Simulation summary

At the r²SCAN+rVV10 level, PtSSe5Ti2 (P3m1, No. 156) (pressurized to 4 GPa) shows a cell volume per atom of 19.7 A^3/atom.

At the DFT (PBEsol) level, AuF6Fe (R-3, No. 148) (under biaxial strain of -1.6% in the (10-10) plane) shows a cell volume per atom of 14.4 A^3/atom.

According to rVV10, H3Nb2S6Ta (Cm, No. 8) has a cell volume per atom of 15.5 A^3/atom.

According to DFT-LDA, TaW2Nb (F-43m) has a cell volume per atom of 16.1 A^3/atom.

According to r2SCAN meta-GGA, BHf3Ni2Rh3 (P-62m, No. 189) has a cell volume per atom of 14.1 A^3/atom.

According to r²SCAN+SOC, BiCsF6Rb2 (R3, No. 146) has a cell volume per atom of 23.2 A^3/atom.

At the PET-OMat-S (machine-learned potential) level, barium zincate (BaZnO2) (Cmcm, No. 63) (pressurized to 10 GPa) shows a cell volume per atom of 14.8 A^3/atom. In experiments on BaZnO2 (P3121) at ambient pressure, the volume is 16.84 Å³/atom (diffraction).

At the r2SCAN meta-GGA level, CrNi5 (F-43m) (remark: not the ground state) shows a cell volume per atom of 11.6 A^3/atom.

At the rev-vdW-DF2 level, 2H-MoTe2 (P63/mmc) (+1% uniaxial strain along [11-20]) shows a cell volume per atom of 25.8 A^3/atom. When unstrained MoTe2 (P63/mmc) is measured, the volume is 24.96 Å³/atom (diffraction).

At the HSE06 hybrid DFT level, cubic antiperovskite AuCa3N shows a cell volume per atom of 22.6 A^3/atom. Measurements on AuCa3N (Pm-3m) find a volume of 22.42 Å³/atom (diffraction).

At the r2SCAN meta-GGA level, β-bismuth(III) arsenate (under biaxial strain of -0.5% in the (110) plane) shows a cell volume per atom of 12.6 A^3/atom. In the lab, unstrained BiAsO4 (I41/a) shows a volume of 12.58 Å³/atom (diffraction).

At the r²SCAN+SOC level, VGe2 (I4/mmm) shows a cell volume per atom of 14.5 A^3/atom.

At the HSE06 hybrid DFT level, Ag4AuSn (C2, No. 5) (uniaxially strained by -3.6% along [001]) shows a cell volume per atom of 18.4 A^3/atom.

At the r2SCAN meta-GGA level, ordered GaSb0.875P0.125 (F-43m, No. 216) shows a cell volume per atom of 27.7 A^3/atom.

At the MACE-MPA-0 (machine-learned potential) level, Ta2W3Ru4 (P-3m1) shows a cell volume per atom of 15.5 A^3/atom.

At the r2SCAN meta-GGA level, HgCu4 (I4/m) shows a cell volume per atom of 13.3 A^3/atom.

According to DFT-LDA, MgZnSSe (Pmm2) has a cell volume per atom of 21.8 A^3/atom.

At the r2SCAN meta-GGA level, Zn2Cd2SeS2Te (Cm) shows a cell volume per atom of 25.4 A^3/atom.

According to r2SCAN meta-GGA, AlLi3P2 (Ibam, No. 72) has a cell volume per atom of 16.4 A^3/atom.

At the PET-MAD-S 1.6 (machine-learned potential) level, KAgZrF6 (P312) (at 20 GPa) shows a cell volume per atom of 12.5 A^3/atom.

According to DFT-LDA, ordered Cd0.5Hg0.25Zn0.25Te (P3m1, No. 156) has a cell volume per atom of 32.1 A^3/atom.

At the PET-OMAD-S (machine-learned potential) level, AgAu2In (P4/mmm) (remark: doubtful: it relaxed to a cell whose proportions differ from the given one's by over 8%) shows a cell volume per atom of 17.9 A^3/atom.

At the PET-MAD-S 1.6+D3(BJ) (machine-learned potential) level, Ag2FrRbTe2 (C2/m, No. 12) shows a cell volume per atom of 35.9 A^3/atom.

At the PET-OMat-S (machine-learned potential) level, GaSc2Zr (Pmmm, No. 47) shows a cell volume per atom of 21.2 A^3/atom.